Simulation summary

Compound, Space group, System, measured, Functional, Remark, Calculated VBM–CBM gap [eV]
Mo3S4Se2, "Cm, #8", at 6 gigapascals, -, HSE12, -, 1.19
montroydite (mercury monoxide), -, -2.4% uniaxial deformation along [010], unstrained HgO (Pnma): band gap 1.9 eV (powder), DD-r²SCANH, -, 2.28
Ti3S3Se2Te, P3m1, on the lattice of Zr3S3Se2Te, -, r²SCAN+D3(BJ), -, 0.00
RbFeO6I, "P312, #149", at 5 gigapascals, -, HSE, -, 3.14
ordered Mg0.875Zn0.125, "P-6m2, #187", -1% uniaxial deformation along [1-100], -, HSE, -, 0.00
PbAl2SnO6, "Amm2, #38", -, -, TASK, -, 2.43
Fe4Ga3Ge, "P4/mmm, #123", -, -, HSE, doubtful: it relaxed to a cell whose proportions differ from the given one's by over 8%, 0.00
Sc2TiAs3, "P-3m1, #164", -, -, DFT-LDA, -, 0.00
GaB3N2P2, -, "nanosheet, +1% in-plane uniaxial strain perpendicular to the shortest lattice vector", -, WC, -, 1.69
W4NiGaS8, F-43m, -, -, GGA-PBEsol, -, 0.00
Pb2SnSi3C6, P1, -, -, SOGGA, -, 0.00
Ag3CuAl4Te8, "P-4, #81", -, -, WC, -, 1.19
ScCoGeC, Pmc21, -, -, GGA-PBEsol, -, 0.00
In2ZrBr6, "R-3, #148", -, -, DSH, -, 3.41
C6H6S6, "P2_1/c, #14", +1.6% uniaxial deformation along [010], -, vdW-DF3-opt1, -, 2.34
Ba4CuAgAu2O8, I4/mmm, -, -, BLYP, -, 0.00
C5H4N2O2, "P2_1/m, #11", at 1 gigapascals, -, HISS, -, 4.92
C16H22Br6F2As2Sn, "P-1, #2", -, -, HSE06+D3(BJ), -, 3.06
PdZrF6, R-3, at 6 GPa, -, r²SCAN+rVV10, -, 0.00
HfZrRuCo, "F-43m, #216", -, -, GGA-PBEsol, -, 0.00
Pb2ZrTiN4, "P4mm, #99", -, -, M05-2X, -, 3.62
Hf3Mn2Ag, "P4/mmm, #123", at 5 gigapascals, -, HSEsol, -, 0.00
tin monocarbide, "Imm2, #44", -, -, HSE, -, 0.00
BaMoSe3, "P6_3/mmc, #194", -, -, PBEsol+DMFT, -, 0.00
K2Mn2STeSe, "Cm, #8", -, -, GGA-PBEsol, -, 0.20
CH7N7O4, "Pc, #7", +1.5% (001) biaxial strain, -, DFT-LDA, -, 2.36
Ag12CuIn3, P4/mmm, +2.4% uniaxial strain along [110], -, AM05, -, 0.00
1T-niobium(IV) sulfide, -, -, "NbS2 (2H, P63/mmc): band gap 0 eV (a metal, no gap)", PBEsol+DMFT, -, 0.00
TaRu4Au, "F-43m, #216", constrained to the TaFe4Au lattice, -, TM, -, 0.00
orthorhombic-I ZrO2, Pbca, +0.8% biaxial strain in the (001) plane, ZrO2 (phase not stated): band gap 5.8 eV (gate oxide), r²SCANh, -, 5.06
Ta3Ag, "Cmmm, #65", at 8 gigapascals, -, sX-LDA, -, 0.00
AsSe2, "C2/m, #12", -, -, DFT-LDA, -, 0.44